Simulation summary

At the DFT-PBEsol level, HfZr₃C₃N (R3m, #160) shows a lattice constant a of 3.276 Å and a lattice constant c of 32.06 Å.
According to r2SCAN+SOC, a neutral C vacancy defect (Vac_C) in HfZrCO (R3m, #160) (28-atom cell) has a density of states within about 0.4 eV of the Fermi level of 0.363 states/eV per atom.
According to EAM (force field), L12 AlCu3 (Pm-3m) has a shear modulus (Hill average) of 56.21 GPa, a Young's modulus (Hill average) of 150.4 GPa, an energy of mixing from Al and Cu in the Fm-3m structure of -236.5 meV/atom, a Poisson's ratio (Hill average) of 0.338, a longitudinal speed of sound in a polycrystal of 5.524 km/s and a transverse speed of sound in a polycrystal of 2.730 km/s. When AlCu3 (bcc, Im-3m) is measured, the Young's modulus is 81.4 GPa (polycrystal, 873 K).
At the PBE+D3(BJ) level, a 2D sheet of Mo₃S₅Se (Cm, #8) (2 layers) shows a cleavage energy of 0.6 J/m².
According to DFT-PBEsol, beta-diplatinum silicide has a volume of 14 Å³ per atom. In the lab, Pt2Si (I4/mmm) shows a volume of 15.49 Å³/atom (diffraction).
According to DFT-HSE06, a (110) slab of AgCl (silver(I) chloride) (about 10 Å thick, with Cu for the outermost Ag) has a calculated smallest direct gap of 2.181 eV.
According to DFT-HSE06, a 2D sheet of SnBiSbSe₄ has a calculated band gap of 0.3 eV.
According to DFT-PBE, ordered Zn₀.₂₅Cd₀.₇₅O (P4̄3m, #215) has a volume of 16 Å³ per atom.
According to DFT-PBEsol, a (010)-oriented ordered Ge₀.₅Si₀.₅O₂ surface (Pc, #7) (10.2 Å film) has a mean distance to the nearest neighbour of 1.647 Å, a distance between the film's outermost nuclei of 6.885 Å and a shortest distance between two atoms of 1.601 Å.
At the HSE06@PBE level, C at the N position (C_N) (site 8 of 8) in ordered Ge₀.₅Si₂.₅N₄ (Pm, #6) (1 in 16) shows a calculated widest gap near the Fermi level of 2.852 eV, a calculated gap between filled and empty levels of 1.994 eV, a net spin moment of the cell of 1 μB and a largest spin moment on one atom of 0.234 μB.
At the DFT-PBEsol level, a (101̄0)-oriented ScAgGe surface (P6̄2m, #189) (9.8 Å film) shows a surface energy of 1.6 J/m².
At the DFT-PBE level, 6H-zinc sulphide shows an energy of formation of -0.8 eV per atom. Experiment gives ZnS (phase not stated) a formation enthalpy of -205.6 kJ/mol (298 K).
At the DFT-PBEsol level, a (100)-oriented GeSi₅ surface (I4̄m2, #119) (7.7 Å film, hydrogen-capped) shows a surface energy relative to the bulk and H2 molecules of 0.206 J/m².
At the DFT-r2SCAN level, a (110)-oriented NaPb surface (P4/mmm, #123) (11.9 Å film) shows a work function of 3.1 eV.
At the DFT-PBEsol level, HfZr₂Si₃N₈ (P1, #1) shows a mean electron mass of 1.05 electron masses.
According to DFT-PBE, Sb substituting for Te in InBTeF4 (F-43m) (1 in 4) has a lattice constant a of 7.791 Å, a mean distance from the doped site to its 20 nearest neighbours of 3.182 Å and a change in volume per atom of 2.648 %.